Simulation summary

r2SCANh predicts that AlN has a formation energy of -1.66 eV/atom. Experiment gives AlN (P63mc) a formation enthalpy of -318 kJ/mol (298.15 K).
r2SCAN+D3 gives Mo a net magnetic moment of 0.00 μB/atom.
BLYP gives CrS (space group No. 15) a volume of 17.8 Å³/atom. Experimentally, CrS (P63/mmc) has a volume of 14.81 Å³/atom (diffraction).
MS2 gives half-Heusler TiCoSb (space group No. 216) a spin moment of Ti of 0.00 μB and a spin moment of Co of 0.00 μB.
BEEF-vdW gives B2 TiOs a volume of 14.9 Å³/atom. In the lab, it shows a volume of 14.61 Å³/atom (diffraction).
rev-vdW-DF2, Reuss's bound, as under hydrostatic pressure predicts that A-La₂O₃ has a bulk modulus of 113 GPa. Experiment gives La2O3 (P-3m1) a bulk modulus of 102 GPa (powder, high-pressure X-ray diffraction).
HSE06+D3 gives Tl₆SI₄ (space group No. 128) a calculated least direct gap of 1.88 eV. Experiment gives it a band gap of 2.04 eV (direct).
rev-vdW-DF2 gives Eu₂ZnGe₂OS₆ (space group No. 113) (remark: in its own antiferromagnetic order) a net magnetic moment of 0.00 μB/atom.
LDA gives BaEr₂ZnO₅ (space group No. 62) (remark: of the electrons alone, at long wavelengths) a refractive index of 2.15 and a birefringence of 0.0218.
LAK predicts that β-FeB has a net magnetic moment of 1.34 μB/atom. In experiments on it, the saturation moment per atom is 0.56 μB (extrapolated to 0 K).
PBE+D3 predicts that α-quartz GeO₂ has a formation energy of -1.62 eV/atom. When GeO2 (P3121) is measured, the formation enthalpy is -537.6 kJ/mol, or -1.857 eV/atom (hexagonal).
optB86b-vdW gives CsCl-type HfCo a formation energy of -0.40 eV/atom. In experiments on it, the formation enthalpy is -85.6 kJ/mol (298 K, direct synthesis calorimetry).
r2SCAN+D4 gives cubic Laves phase ZrCr₂ a bulk modulus of 73 GPa. In the lab, it shows a bulk modulus of 162 GPa (C15).
optB86b-vdW gives Pd2Ga (space group Pnma) a lattice constant a of 5.523 Å, a lattice constant b of 4.072 Å and a lattice constant c of 7.832 Å. As measured, Pd2Ga (Pnma) has a = 5.493, b = 4.064, c = 7.814 Å (diffraction, on the paper's own axes).
r2SCANh gives Gd2O3 (space group Ia-3) a calculated band gap of 4.87 eV. Experimentally, it has a band gap of 5.3 eV (bixbyite).
PBE0 gives orthorhombic AgNbO₃ (space group No. 57) (structure relaxed at the r²SCAN level) a calculated least direct gap of 3.95 eV. Experiment gives AgNbO3 (Pbcm) an optical gap of 2.8 eV (roughly, at an unstated temperature, by optical absorption, on a polycrystal).